We ran r²SCAN+U+rVV10 on YNiO(PO4) (P21/c, #14) and found that its net moment is 0.00 μB per atom. We ran r2SCAN on NaPbNdIrO6 (P21) and found that its energy of formation is -1.83 eV per atom. When Ba2SrCu3O7 (Pmmm, #47) is calculated with r2SCAN, the energy of formation is -1.77 eV per atom. We ran r²SCAN+rVV10 on SnSe7 (P1, #1) and found that its density is 4.61 g/cm³, its energy above competing phases is 38 meV/atom and its cohesive energy is 2.93 eV/atom. We ran r2SCAN on V3Cu2 (I4/mmm, #139) and found that its density is 7.28 g/cm³, its cohesive energy is 4.36 eV/atom and its states at Fermi level is 0.624 per eV per atom. When Fe2InO4 (Cm, #8) is calculated with r²SCAN+U, the energy of formation is -1.71 eV per atom. When Cs2BiCu3F11 (Cm, #8) is calculated with r²SCAN+U, the energy of formation is -2.32 eV per atom. When Ba2GeTe2Se2 (P21/m, #11) is calculated with r²SCAN+rVV10, the volume is 33.9 Å³ per atom. When it is measured, the volume is 33.13 Å³/atom (diffraction). When GeRu2O6 (P42/mnm, #136) is calculated with r2SCAN, the energy of formation is -1.38 eV per atom. When Cu2HgSiTe2S2(110) surface (C2, #5) is calculated with r2SCAN (remark: may be polar), the surface energy is 0.40 J/m². We ran r2SCAN on HfSi3 (Cmcm, #63) and found that its volume is 16.1 Å³ per atom. We ran r2SCAN on the (010) surface of Mn2IrPd2 (Cmmm) and found that its surface energy is 1.60 J/m².